In the lab, PVO4 (Cmcm) shows a volume of 10.65 Å³/atom (diffraction). At the DFT-PBEsol level, CrVO4-type PVO$_4$ shows a volume of 11 Å³/atom.

According to SevenNet-0 (machine-learned potential), Ni$_2$PtPd in P2/m (remark: without LO-TO splitting) has a top optical phonon of 242 cm-1.

According to DFT (LDA), SnZn$_2$SiO$_6$ in R3 (+1% isotropic strain within the (11-20) plane) has a hole mass (harmonic mean over directions) of 2.460 m_e, an energy relative to the unstrained cell of 2.171 meV/atom and a mean in-plane stress, positive in tension of 3.546 GPa.

At the DFT-PBE level, BaCs$_4$Br$_6$ in R-3c ([11-20] axis strained uniaxially by +2.4%) shows a mean transverse strain of -0.681 %.

According to PBE+U, ZrFeO$_3$ in R3c has a calculated smallest direct gap of 2.913 eV.

According to rigid-ion Morse (force field), CoMg5O6 in P3m1 has an elastic constant C44 of 40.40 GPa, a Poisson's ratio (Hill average) of 0.384, a longitudinal speed of sound in a polycrystal of 7.002 km/s, a transverse speed of sound in a polycrystal of 3.041 km/s and an elastic Debye temperature of 446.1 K.

According to PET-OMat-S (machine-learned potential), GaNaSe$_2$ in I4/mcm has a lowest optical phonon at the zone centre (negative if imaginary) of 55.05 cm⁻¹.

According to DFT-PBE, Mg4SSeTe2 in Pm (at 1.5 GPa) has a calculated band gap of 1.9 eV.